Computed values

CdGeO3 (space group #15) | r2SCAN+rVV10 | volume 12.8 Å³/atom; vs expt.: volume = 12.98 Å³/atom (diffraction)
Tb3In5S12 (space group P21/m) | HSE | volume 22.6 Å³/atom; vs expt.: volume = 22.64 Å³/atom (diffraction)
Ag2Ga2Te3Se (space group C2) | r2SCAN+rVV10 | volume 28.6 Å³/atom
Y4Ni3Ge (space group #25) | revTPSS | volume 20.5 Å³/atom
Tb2CTe (space group #166) | r²SCAN | volume 22.6 Å³/atom
Ba3ZnIn (space group #26) | r²SCAN | volume 42.7 Å³/atom
Na2CrO4 (space group #63) | r²SCAN | volume 13.5 Å³/atom; vs expt.: volume = 13.84 Å³/atom (diffraction)
Hf2Ga3 (space group #139) | r²SCAN | volume 17.8 Å³/atom; vs expt.: Hf2Ga3 (Fdd2): volume = 17.53 Å³/atom (diffraction)
Pb2VO2(SeO3)2Cl (space group P21) | r2SCAN+rVV10 | volume 15.4 Å³/atom; vs expt.: volume = 15.75 Å³/atom (293 K, diffraction)
Ag2In2TeS3 (space group #5) | r2SCAN+rVV10 | volume 26.2 Å³/atom
Ca4MgZn(AsO4)4·4H2O (space group #2) | r²SCAN | volume 10.4 Å³/atom
Ba2Sc2O5 (space group Pbam) | r²SCAN | volume 15.6 Å³/atom
CaCdGe2As4 (space group I-4) | r2SCAN+rVV10 | volume 25.9 Å³/atom
ZrTaRu2 (space group P4/mmm) | r²SCAN | volume 16.5 Å³/atom
Sc4ZrN4 (space group C2/m) | r²SCAN | volume 13.0 Å³/atom
TaMo7 (space group #229) | r²SCAN | volume 15.9 Å³/atom